TiSi3C4 in P3m1, no. 156, uniaxial strain ε = +0.8% along [0001] by DFT (r2SCAN) → a-axis lattice constant 3.123 Å, unit-cell parameter c 10.48 Å, density 3.379 g/cm^3, average nearest-neighbor distance 1.910 Å, distance from carbon to the closest atom in its first coordination shell 1.889 Å, longest C–neighbour distance in the first coordination sphere 2.092 Å
TaTe4 in P4/mcc, no. 124, uniaxial strain ε = +0.8% along [001] by DFT (r2SCAN) → a-axis lattice constant 6.613 Å, unit-cell parameter c 6.970 Å, density 7.532 g/cm^3, average nearest-neighbor distance 2.894 Å, distance from tantalum to the closest atom in its first coordination shell 2.894 Å, longest Ta–neighbour distance in the first coordination sphere 2.894 Å [measured: unstrained TaTe4 (P4/mcc): a = 6.515, c = 6.811 Å (X-ray diffraction)]
In4GaAs3Sb2 in R3m, no. 160 by DFT (r2SCAN) → a-axis lattice constant 4.391 Å, unit-cell parameter c 53.95 Å, density 5.516 g/cm^3, average nearest-neighbor distance 2.654 Å, distance from indium to the closest atom in its first coordination shell 2.631 Å, longest In–neighbour distance in the first coordination sphere 2.828 Å
CdSn3O4 in Amm2, no. 38, -1% (001) biaxial strain by r2SCAN+D3(BJ) → a-axis lattice constant 3.829 Å, lattice constant b 7.395 Å, unit-cell parameter c 9.354 Å, density 6.676 g/cm^3, average nearest-neighbor distance 2.154 Å, distance from cadmium to the closest atom in its first coordination shell 2.251 Å
Ag2ZnSiSSe3 in Cm, no. 8, -0.8% (100) biaxial strain by hybrid DFT (HSE06) → a-axis lattice constant 7.759 Å, lattice constant b 7.798 Å, unit-cell parameter c 7.224 Å, density 5.146 g/cm^3, average nearest-neighbor distance 2.327 Å, distance from selenium to the closest atom in its first coordination shell 2.282 Å
N in P63/mmc, at 0.5 GPa by HSE06+D3 → a-axis lattice constant 3.542 Å, density 1.180 g/cm^3, average nearest-neighbor distance 1.102 Å [measured: N2 (P63/mmc) at ambient pressure: a = 4.05, c = 6.604 Å (45 K); N2 (β, hcp, P63/mmc) at ambient pressure: density = 0.995 g/cm³ (39 K, X-ray diffraction)]
orthorhombic BeSiN2 in Pna21, no. 33 by hybrid DFT (HSE06) → a-axis lattice constant 4.963 Å, lattice constant b 5.729 Å, unit-cell parameter c 4.660 Å, density 3.264 g/cm^3, average nearest-neighbor distance 1.739 Å [measured: a = 2.869, c = 4.668 Å (mean value; basic cell, superstructure ignored, on the paper's own axes), density = 3.24 g/cm³ (298 K, X-ray)]
ZnV2O6 in C2, +1.5% biaxial strain in the (100) plane by DFT-PBEsol (remark: doubtful) → a-axis lattice constant 9.938 Å, strain perpendicular to the (100) plane 0.806 %